Simulation summary

formula, symmetry, case, functional, volume [Å³ per atom], observed
TiCuH, "P4/nmm, tetragonal", -, r2SCAN+rVV10, 10.1, -
MgGeP₂, "Pca2₁, orthorhombic", -, r2SCAN, 22.1, -
CsK₅Mg₆F₁₈, "Cmcm, orthorhombic", -, r2SCAN+rVV10, 13.0, -
Y₂Ge₂O₇, "C2/m, monoclinic", -, r2SCAN, 14.1, Y2Ge2O7 (P41212): volume = 13.02 Å³/atom (diffraction)
NbPd₂Pt, "I4̄m2, tetragonal", -, r2SCAN, 15.4, -
Sr₄MnTiO₈, "Cmmm, orthorhombic", -, r2SCAN+U, 13.2, -
ThMo2O8, P212121, -, r2SCAN, 16.8, ThMo2O8 (Pbca): volume = 16.53 Å³/atom (diffraction)
CoPSe, "Pbca, orthorhombic", -, r2SCAN+rVV10, 14.6, -
K₂Zn(N₃)N, "C2/m, monoclinic", -, r2SCAN+rVV10, 17.9, -
NaCo₄Al₂As₂, "P4/mmm, tetragonal", -, r2SCAN, 13.7, -
AgPaO₃, "R3̄c, rhombohedral", -, r2SCAN, 14.8, -
CaY3Si4, Pmmn, -, r2SCAN, 22.1, -
Mn₂Cu, "C2/m, monoclinic", -, r2SCAN, 13.4, -
ScAg₅, "P6̄2m, hexagonal", -, r2SCAN, 17.9, -
HfSiO, "P4/nmm, tetragonal", -, r2SCAN, 14.7, -
Ti₂BO, "Pmmm, orthorhombic", -, r2SCAN, 10.0, -
moganite (SiO2), C2/c, -, r2SCAN+rVV10, 12.2, "volume = 12.67 Å³/atom (298 K, diffraction)"
NbGe2, I4/mmm, no spin, r2SCAN, 16.3, -
W4NiIr3, Amm2, -, r2SCAN, 14.5, -
La₂O₂(CN₂), "P3̄m1, trigonal", -, r2SCAN+rVV10, 16.4, -
Ca5LuGe3, Imm2, -, PBEsol, 28.7, -
Ag₃Al₂C, "P6₃/mmc, hexagonal", -, r2SCAN, 14.7, -
Ti₆Re₂Os₃Hg₅, "Pmmm, orthorhombic", -, r2SCAN+rVV10, 17.7, -
Hf2Se3, Fddd, -, r2SCAN, 22.5, -